Simulation summary

Within HISS, CHf2N3Ta2 (P-3m1) is found to have a DOS within ~0.2 eV of E_F of 0.243 states/eV per atom. Within PBEsol, a neutral Pd vacancy (site 4 of 6) in AgPd15Sn4 (P4/mmm) (40-atom cell, from the pure elements) is found to have a defect formation energy of 1.4 eV. Within HSE06, defect stannite zinc gallium selenide is found to have a theoretical max. energy gap near E_F of 2.088 eV and a theoretical gap between the highest occupied and lowest unoccupied levels of 2.088 eV. When it is measured, the band gap is 2.44 eV (defective stannite, single crystal, 0 K, temperature-dependent optical absorption). Within TM, BaSrAg2Sn12 (I4/mmm) (remark: doubtful: it includes the strain energy of another functional's geometry) is found to have a mixing energy relative to BaAgSn6 and SrAgSn6 in the P4/mmm structure of 0.296 meV/atom. A neutral Zn vacancy (next to 2 S and 2 Se) in MgZn2S2Se (Cm) (36-atom cell, from the pure elements) was studied in PBEsol (remark: doubtful), where its defect formation energy equals 4.0 eV. Within r2SCAN+D3(BJ), CuNbTi (P4/nmm) is found to have a mean atomic volume of 15 Å³/atom. Within PET-OMat-S (machine-learned potential), Ag2IrY3 (P-3m1) is found to have a compression modulus of 83 GPa. Cs3FH2(001) (Immm) (19.6 Å film) was studied in LDA, where its E_vac − E_VBM equals 3.2 eV. Within PBEsol, a (001) slab of Pt2Rh (about 12 Å thick, with Ir for the outermost Pt) is found to have a vacuum work function of 5.5 eV. A neutral C vacancy (site 1 of 3) in a sheet of copper(II) tetracyanoborate (CuB2C8N8) (19-atom cell) was studied in r²SCAN (remark: doubtful), where its electron affinity χ equals 6.3 eV. Neutral interstitial H in GeP2Zr4 (P21/m) (28-atom cell, from the pure elements) was studied in r²SCAN, where its defect formation energy equals -0.9 eV. Mn replacing Li in layered lithium niobite (1 in 8) was studied in r2SCAN0, where its theoretical max. energy gap near E_F equals 2.324 eV, its theoretical gap between the highest occupied and lowest unoccupied levels equals 0.000 eV, its net spin magnetization integrated over the cell equals 4 μ_B and its largest local magnetic moment (spin contribution) equals 4.383 μ_B. CoCu3Ni (Cm) was studied in HSE06, where its net magnetic moment μ equals 0.6 Bohr magnetons per atom. Within PBEsol+DMFT, Mn2Fe9Co (P-6m2) (remark: not the ground state) is found to have a maximum PM-phase persistent d-shell moment of 2.771 μ_B and a maximum short-time (τ = 0) d-shell moment of 3.199 μ_B. Si replacing N (site 3 of 8) in ordered In0.5Al0.5N (Pm) (1 in 16) was studied in DD-PBE0 (remark: doubtful), where its theoretical max. energy gap near E_F equals 0.543 eV. Measurements on In0.5Al0.5N (alloy, wurtzite, P63mc) find an optical gap of 2.56 eV (film, sputtered on sapphire, degenerate n-type 10^20-10^21 cm-3, Burstein-Moss shifted). Si replacing Ga in Co2Ga2Ge (P-3m1) (1 in 12) was studied in r²SCAN, where its substitution energy E_sub equals -0.2 eV. Neutral Zr on the Li site (site 2 of 2) in Li2Rb2Te4Zr (C2) (36-atom cell) was studied in DD-RSH-CAM, where its theoretical max. energy gap near E_F equals 1.739 eV, its theoretical gap between the highest occupied and lowest unoccupied levels equals 1.739 eV, its net spin magnetization integrated over the cell equals 1 μ_B and its largest local magnetic moment (spin contribution) equals 0.243 μ_B. LuSc5Ru4Al2 (I4/mmm) was studied in PBEsol, where its DOS within ~0.4 eV of E_F equals 0.500 states/eV per atom and its mixing energy relative to Sc3Ru2Al and Lu3Ru2Al in the P4/mmm structure equals -1.311 meV/atom. The (11-20) surface of HgZn2S3 (P3m1) (5.8 Å film) was studied in HSE06, where its E_vac − E_VBM equals 6.5 eV. Within r²SCAN, the (101) surface of AcOBr (P4/nmm) (11.1 Å film) is found to have an E_vac − E_VBM of 4.4 eV. ordered In0.4Al0.6P (Cm) was studied in r²SCAN, where its lattice parameter along the a axis equals 6.906 Å, its b equals 3.987 Å and its c lattice constant equals 16.49 Å. Within r²SCAN, neutral Rh on the Si site (3-fold site) in LaRhSi2 (P21/m) (32-atom cell, from the pure elements) is found to have a defect formation energy of -0.1 eV. Within PBEsol, CsRbNa2Cd2O4 (C2) is found to have an average distance from Rb to its 10 nearest neighbors of 3.209 Å and an average distance from Cs to its 10 nearest neighbors of 3.210 Å. Within MACE-MPA-0 (machine-learned potential), BeGe4Mg3P8 (C2) is found to have a mixing energy relative to MgGeP2 and BeGeP2 in the I-42d structure of 36.34 meV/atom. In replacing Cu in delafossite CuO2Y (R-3m) (1 in 13) was studied in LDA (remark: doubtful: it includes the strain energy of another functional's geometry), where its substitution energy E_sub equals 0.3 eV. Nb2Rh3Zn(110) (P4/mmm) (4.1 Å film) was studied in HISS (remark: doubtful: it includes the strain energy of another functional's geometry), where its surface formation energy equals 2.2 J/m^2. P replacing Al in 2H delafossite cuprous aluminate (1 in 8) was studied in PBEsol, where its substitution energy E_sub equals 6.7 eV. Within optB88-vdW, a neutral Sr vacancy (11-fold site) in Ga2RhSr6 (P31m) (27-atom cell, from the pure elements) (remark: doubtful: it includes the strain energy of another functional's geometry) is found to have a defect formation energy of 1.3 eV. Li replacing Cu in Ca4Cu (Pm-3m) (1 in 8) was studied in optB88-vdW, where its DOS within ~0.4 eV of E_F equals 1.024 states/eV per atom. The (100) surface of Fe2Co3Ni2 (C2/m) (7.7 Å film) was studied in PBEsol, where its net magnetic moment μ equals 1.7 Bohr magnetons per atom. Within WC, In2Sn5(100) (Immm) (6.7 Å film) (remark: doubtful) is found to have a DOS within ~0.2 eV of E_F of 0.449 states/eV per atom. CaPZn(001) (C2/m) (12.5 Å film) was studied in r²SCAN, where its electron affinity χ equals 1.9 eV.